How well do first-principles methods describe C7H6N4S3 (P21)?

Volume
- calculated, r²SCAN+rVV10: 11.17 Å³/atom
- lab: 11.49 Å³/atom (100 K, diffraction)